Calculated properties

Within Tersoff (force field), Si₃C₅ in P4̄3m is found to have a mean atomic volume of 9.2 Å³ per atom.
Within PET-MAD-S 1.6 (machine-learned potential), ThPb in Pm-3m is found to have a mean atomic volume of 30.1 Å³ per atom. In the lab, ThPb (I41/amd) shows a volume of 29.15 Å³/atom (diffraction).
tungsten dinitride in Fd3̄m (uniaxial [001] strain of +1.5%) was studied in DFT-PBEsol, where its mean atomic volume equals 25.6 Å³ per atom. Measurements on unstrained WN2 (R-3m) find a volume of 13.18 Å³/atom (diffraction).
Hf₂Si₂PI in P4mm (uniaxial [001] strain of +2%) was studied in SevenNet-0 (machine-learned potential) (remark: doubtful: it relaxed to a cell whose proportions differ from the given one's by over 8%), where its mean atomic volume equals 21.0 Å³ per atom.
Within SevenNet-0 (machine-learned potential), ordered Ta₀.₅Nb₀.₅N in P3m1 is found to have a mean atomic volume of 13.3 Å³ per atom.
Within SevenNet-l3i5 (machine-learned potential), Bi₂Cd₂AuAg in R3m (-1% equibiaxial strain in (0001)) is found to have a mean atomic volume of 26.1 Å³ per atom.
ordered NiGe₀.₅Si₀.₅ in Pmc2₁ (uniaxial [010] strain of -0.5%) was studied in DFT-PBEsol, where its mean atomic volume equals 12.5 Å³ per atom.
Within DFT (r2SCAN), indium monoantimonide is found to have a mean atomic volume of 35.2 Å³ per atom. Measurements on it find a volume of 33.98 Å³/atom (diffraction).